Calculated properties

Task: estimate the r2SCAN+rVV10 result for CsErCdTe₃ in Cmcm.
Answer: cell volume per atom 36 Å³/atom
When CsErCdTe3 (Cmcm) is measured, the volume is 36.59 Å³/atom (293 K, diffraction).

Q: What does r2SCAN shifted to the HSE06 gap give for Ba₄RuRe₂O₁₂ in R3̄m?
A: The calculated onset–gap separation (E_onset − E_gap) is 0.02 eV, the direct optical absorption onset E_onset at 10 μm⁻¹ is 1.39 eV, the absorption coefficient at 589 nm from direct transitions is 81 per μm and the limiting efficiency of a 0.5-micrometre-thick solar cell based on the direct absorption spectrum is 31.5 %.

Task: estimate the r2SCAN result for HfMnZn11 in C2/m.
Answer: Hf 5d contribution to N(EF) in states per eV per Hf atom 0.83, Mn 3d contribution to N(EF) in states per eV per Mn atom 0.55 and Zn 3d contribution to N(EF) in states per eV per Zn atom 0.007

Q: What does HSE06 give for LiBrF₄ in I4̄?
A: The calculated bandgap energy is 5.2 eV.

Task: estimate the r2SCAN result for La10Ge3Sb3 in P-62m.
Answer: net spin magnetisation including spin-orbit coupling 6.41 μB per formula unit

Task: estimate the r2SCAN result for ZrCuIn in P6̄2m.
Answer: Zr-site Vzz -7.72 ×10²¹ V/m², (Vxx − Vyy)/Vzz at the Zr site 0.51, magnitude of e²qQ/h at the Zr site 32.8 MHz, position of the highest-frequency peak in the zirconium NQR spectrum 9.42 MHz, In-site Vzz 5.61 ×10²¹ V/m² and (Vxx − Vyy)/Vzz at the In site 0.91

Task: estimate the r2SCAN result for La₂Au₃Al₆ in P6̄2m.
Answer: La 5d contribution to N(EF) in states per eV per La atom 1.07, La 4f contribution to N(EF) in states per eV per La atom 0.11, Au 5d contribution to N(EF) in states per eV per Au atom 0.089 and Al 3p contribution to N(EF) in states per eV per Al atom 0.49

Q: What does r2SCAN+U give for Mg₃₀NiMnO₃₂ in P4/mmm?
A: The per-atom electron population of the occupied Ni(3d) states is 8.2, the centroid of the occupied Ni 3d PDOS (E_VBM = 0) is -3.69 eV, the per-atom electron population of the occupied Mn(3d) states is 5.2, the centroid of the occupied Mn 3d PDOS (E_VBM = 0) is -2.52 eV, the per-atom electron population of the occupied O(2p) states is 5.5 and the centroid of the occupied O 2p PDOS (E_VBM = 0) is -3.72 eV.

Task: estimate the r2SCAN result for RhF₃ in R3̄c.
Answer: Bader volume averaged over Rh sites 11.7 Å^3 and Bader volume averaged over F sites 11.7 Å^3

Q: What does r2SCAN give for Ca₃Ag₂In₉ in Immm?
A: The Bader volume averaged over Ca sites is 15.7 Å^3, the Bader volume averaged over Ag sites is 23.6 Å^3 and the Bader volume averaged over In sites is 28.3 Å^3.

Q: What does r2SCAN give for Sr₂CaPd₂Pt₇ in R3̄m?
A: The unscreened plasma frequency is 3.50 eV, the √⟨v_F²⟩ is 4.07 ×10⁵ m/s, the ρ·λ is 18.1 ×10⁻¹⁶ Ω m², the lowest plasma frequency ωp is 1.81 eV, the maximum plasma frequency is 4.09 eV and the ρλ product along the best axis is 13.6 ×10⁻¹⁶ Ω m².

Q: What does r2SCAN give for Mg₂Pd₄Pt₃ in C2/m?
A: The imaginary part of the dielectric constant due to interband transitions at 0.5 eV is 70, the imaginary part of the dielectric constant due to interband transitions at 0.75 eV is 52, the imaginary part of the dielectric constant due to interband transitions at 1 eV is 45, the imaginary part of the dielectric constant due to interband transitions at 1.25 eV is 41, the imaginary part of the dielectric constant due to interband transitions at 1.5 eV is 36 and the imaginary part of the dielectric constant due to interband transitions at 2 eV is 25.